{"formula": "Zn3CdO2S2", "sg": "No. 5", "xc": "PBEsol", "remark": "without LO-TO splitting", "highest-frequency Γ mode without LO–TO splitting [cm⁻¹]": 464}
{"formula": "HfSSe", "sg": "No. 156", "case": "-1% biaxial strain parallel to (0001)", "xc": "PET-OMAD-S+D3(BJ) (machine-learned potential)", "remark": "without LO-TO splitting", "highest-frequency Γ mode without LO–TO splitting [cm⁻¹]": 329}
{"formula": "Sr2YBiO6", "sg": "No. 12", "xc": "PBEsol", "remark": "without LO-TO splitting", "highest-frequency Γ mode without LO–TO splitting [cm⁻¹]": 667}
{"formula": "Ge8SSe3Te4", "sg": "R-3m", "xc": "PBEsol", "remark": "without LO-TO splitting", "highest-frequency Γ mode without LO–TO splitting [cm⁻¹]": 173}
{"formula": "CuO", "sg": "P42/mmc", "xc": "LDA+U", "remark": "without LO-TO splitting", "highest-frequency Γ mode without LO–TO splitting [cm⁻¹]": 555, "experiment": "CuO (monoclinic tenorite, C2/c): highest zone-centre phonon = 633.5 cm⁻¹ (powder, in situ Raman)"}
{"formula": "GeSi6C", "sg": "No. 156", "xc": "HSE06", "remark": "without LO-TO splitting", "highest-frequency Γ mode without LO–TO splitting [cm⁻¹]": 663}
{"formula": "Na2MoO2Se2", "sg": "No. 15", "xc": "r2SCAN", "remark": "without LO-TO splitting", "highest-frequency Γ mode without LO–TO splitting [cm⁻¹]": 902}
{"formula": "IrPdO2", "sg": "R-3m", "xc": "HSE06", "remark": "without LO-TO splitting", "highest-frequency Γ mode without LO–TO splitting [cm⁻¹]": 699}
{"formula": "HgMoO4", "sg": "C2/c", "case": "+0.8% uniaxial strain along [100]", "xc": "PBEsol", "remark": "without LO-TO splitting", "highest-frequency Γ mode without LO–TO splitting [cm⁻¹]": 908}
{"formula": "ZrLiSi", "sg": "No. 187", "xc": "HISS", "remark": "without LO-TO splitting", "highest-frequency Γ mode without LO–TO splitting [cm⁻¹]": 575}
{"formula": "Ca2CuAuO4", "sg": "No. 123", "xc": "PBEsol", "remark": "without LO-TO splitting", "highest-frequency Γ mode without LO–TO splitting [cm⁻¹]": 815}
{"formula": "TiTaAl2", "sg": "No. 10", "xc": "EAM (force field)", "remark": "without LO-TO splitting", "highest-frequency Γ mode without LO–TO splitting [cm⁻¹]": 282}